DFT results

With GGA-PBEsol, we obtain for wurtzite aluminium arsenide an average volume per atom of 23 Å³ per atom. In the lab, AlAs (F-43m) shows a volume of 22.67 Å³/atom (diffraction). Calculations on MoCoCu$_{2}$ (space group Amm2) with SevenNet-0 (machine-learned potential) (remark: without LO-TO splitting) yield a maximum zone-center phonon frequency (no LO-TO splitting) of 285 cm⁻¹. With DFT-LDA, we obtain for CdGe$_{2}$I$_{6}$ (space group P$\bar{3}$m1) ([11$\bar{2}$0]–[1$\bar{1}$00] shear strain: +1.5%) a reciprocal of the direction-averaged inverse hole effective mass of 0.930 m_e, a strain energy of 0.379 meV atom⁻¹ and a shear stress component of 0.240 GPa. With rev-vdW-DF2, we obtain for ordered GeS$_{0.25}$Se$_{0.75}$ (space group Pm) (-3% (001) biaxial strain, out-of-plane dimension fixed) a strain energy of 15.09 meV atom⁻¹ and an avg. in-plane stress (+ = tension) of -3.727 GPa. Calculations on ordered Ge$_{1.5}$Si$_{1.5}$N$_{4}$ (space group C2) ((010) biaxial strain, ε = +0.75%) with GGA-PBE yield an average volume per atom of 11 Å³ per atom. With GGA-PBEsol, we obtain for ScGaSi$_{2}$O$_{7}$ (space group C2) a reciprocal of the direction-averaged inverse hole effective mass of 2.093 m_e. With PBE+D3(BJ), we obtain for CdHgZnTe$_{3}$ (space group P3m1) an average volume per atom of 33 Å³ per atom. Calculations on Hf$_{2}$TiSe$_{4}$Te$_{2}$ (space group P3m1) ((0001) biaxial strain, ε = +2.4%) with rev-vdW-DF2 yield an average volume per atom of 27 Å³ per atom.